First-principles data

Formula; Space group; System; Method; Remark; Volume [Å³/atom]; experimental value
Ca2 Sn1 Te3; #12; -; PET-OMAD-S (machine-learned potential); -; 31; -
FeCuN; P4/nmm; at 4 GPa; SevenNet-l3i5 (machine-learned potential); -; 10; -
Cd8S3Se5; R3m; -; Stillinger-Weber (force field); -; 27; -
Au2 Ge1 Mn1 S4; #82; -; r²SCAN; -; 22; -
Au1 C4 N4 Rb3; #161; -; r²SCAN; -; 22; -
MgTi2O4; Cmcm; -; MACE-MPA-0 (machine-learned potential); -; 10; -
thortveitite-type Sc2Ge2O7; C2/m; -3% biaxial strain in the (100) plane; GGA-PBEsol; -; 12; -
K2 N4 Ti1 W1; #82; -; MACE-MPA-0 (machine-learned potential); -; 18; -
ordered Ge0.125Si0.875; #215; +1.2% [111] uniaxial strain; GGA-PBEsol; -; 20; -
WMoS4; P-6m2; +3% biaxial strain in the (0001) plane; rev-vdW-DF2; -; 19; -
TiMoS4; R3m; -; HSE06+D3(BJ); -; 17; -
Ga5 In1 P3 Sb3; #156; -; optPBE-vdW; -; 27; -
Pb1 Se1 Sn2 Te2; #5; -; PET-OMAD-S (machine-learned potential); -; 30; -
L12 TaIr3; -; under 6 GPa pressure; rMS-RPBEl; -; 14; TaIr3 (Pm-3m) at ambient pressure: volume 14.67 Å³/atom (diffraction)
O4 Pt1 Ru1; #65; -2.4% biaxial strain parallel to (001); HSE; -; 10; -
Al1 Li1 Mg1 Zn3; #160; -; GGA-PBEsol; -; 16; -
S2 Sn1; #33; -; r²SCAN; -; 29; -
Cr2 Mn1 O6 Sn1; #146; -; HISS; -; 11; -
Ba2SrIn2As3P; Cm; -; r²SCAN; -; 30; -
Cu1 O3 Si1; #51; -0.5% biaxial strain parallel to (001); SevenNet-0+D3(BJ) (machine-learned potential); not the ground state; 11; unstrained Cu1 O3 Si1 (R-3): volume 15.50 Å³/atom (diffraction)
As1 P2 Pb2 Sb1 Zn2; #5; -; r²SCAN; -; 27; -
Cu1 Mo2 Ru1; #99; -; r²SCAN; -; 14; -
Cl6 Hg1 Pb1; #148; -; optB88-vdW; -; 27; -
Cu2ZnAsS4; I-42m; -; r²SCAN; -; 19; -